1. intermetallic Pd₆NiAg₂Sn₃ in C2/m: vdW-DF-C09 (remark: doubtful: it includes the strain energy of another functional's geometry) E_form -0.3 eV atom⁻¹
2. LaRuIrB₂ (lanthanum ruthenium iridium boride) in I4̄m2: r2SCAN+SOC D(E) averaged from about 0.2 eV below to about 0.2 eV above E_F 0.250 states/eV per atom
3. NbMo₃S₃Se₅ in Cm, point defect V(S) (q = 0) (next to 3 Mo), periodic cell with 24 atoms: DFT (r2SCAN) D(E) averaged from about 0.4 eV below to about 0.4 eV above E_F 0.354 states/eV per atom
4. KHSeO3 in P-1, (110) surface, 10.0 Å film: hybrid DFT (HSE06) E_surf 0.2 J m⁻²
5. intermetallic Ca₂ZnGa₆ in C2/m, (110) facet, thickness t = 5.0 Å: r2SCAN+D3(BJ) work function φ 2.8 eV
6. Ti2W2AlC3 in P-6m2: optPBE-vdW D(E) averaged from about 0.4 eV below to about 0.4 eV above E_F 0.524 states/eV per atom
7. intermetallic Ti₆CuAlGa in P6̄: DFT-PBEsol bulk modulus K 130 GPa
8. intermetallic Pt₅Ni₄ in I4/mmm, (110) facet, thickness t = 22.7 Å: DFT (r2SCAN) E_surf 2.0 J m⁻²
9. Sc₂SbS in R3̄m: DFT (r2SCAN) D(E) averaged from about 0.4 eV below to about 0.4 eV above E_F 0.441 states/eV per atom
10. ordered Mg₀.₅Cd₀.₂₅Hg₀.₂₅Te in I4̄, point defect I(Te), site fraction 1/16: DFT-PBEsol (remark: doubtful) energy of substitution 0.2 eV
11. LaNiO3 in R-3c: DFT (r2SCAN) average volume per atom 11 A^3/atom; vs experimental value: volume 11.25 Å³/atom (diffraction)
12. Ti4MoSi3 in Cmmm: hybrid DFT (HSE06) D(E) averaged from about 0.4 eV below to about 0.4 eV above E_F 0.553 states/eV per atom
13. BeCd₃Te₄ (beryllium cadmium telluride) in I4̄2m: DFT (r2SCAN) elastic constant C44 24.49 GPa, Hill-averaged Poisson ratio 0.319, polycrystalline longitudinal sound velocity 3.509 km s⁻¹, aggregate shear-wave velocity V_S 1.809 km s⁻¹, θ_D from the mean sound velocity 190.8 K
14. wurtzite-derived orthorhombic ZnSnN₂ in Pna2₁: PET-OMat-S+D3(BJ) (machine-learned potential) E_form -0.1 eV atom⁻¹
15. AuAlS₂ (gold aluminum sulfide) in P2/c: DFT-PBEsol directional harmonic mean hole mass ⟨1/m_h*⟩⁻¹ 0.332 m0, G_VRH 36.33 GPa, Hill-averaged Young's modulus 95.45 GPa, Hill-averaged Poisson ratio 0.314, polycrystalline longitudinal sound velocity 4.541 km s⁻¹
16. Ag2SnSe3 in Fdd2: MS0 (remark: doubtful: it includes the strain energy of another functional's geometry) E_form -0.2 eV atom⁻¹
17. Hf3Pd2NiGaAl2, (010) film, about 12 Å thick ({10-10} on the underlying hexagonal axes), with Cu for the outermost Pd: DFT-PBEsol work function φ 4.0 eV
18. intermetallic NiHg₄ in Im3̄m, point defect Nᵢ (q = 0), periodic cell with 25 atoms: HISS D(E) averaged from about 0.4 eV below to about 0.4 eV above E_F 0.244 states/eV per atom
19. Co7NiB8 in Pm, neutral O interstitial, 32-atom cell, from the pure elements: OFR2 (remark: doubtful: it includes the strain energy of another functional's geometry) defect formation enthalpy ΔH_f 3.8 eV
20. intermetallic TaMn₂Ga in P4/mmm, point defect Sc(Ta), site fraction 1/8: DFT (r2SCAN) energy of substitution -0.2 eV
21. InGa4P2As3 in I-4m2, (100) surface, 8.0 Å film: PET-OMat-S (machine-learned potential) E_surf 0.6 J m⁻²
22. Zn5Se4Te in Cm: hybrid DFT (HSE06) calculated widest band gap in the vicinity of the Fermi level 1.871 eV, calculated highest occupied to lowest unoccupied eigenvalue gap 1.871 eV
23. intermetallic Ru₃Ir₂Ni in P3m1: DFT-PBEsol D(E) averaged from about 0.2 eV below to about 0.2 eV above E_F 1.059 states/eV per atom, G_VRH 160.8 GPa, Hill-averaged Young's modulus 416.1 GPa, elastic constant C11 602.9 GPa, elastic constant C12 210.4 GPa, elastic constant C13 201.5 GPa
24. RbNa₂SbO₄ in I4̄2m: MACE-MPA-0 (machine-learned potential) lowest zone-centre optic mode frequency (negative when imaginary) 80.10 1/cm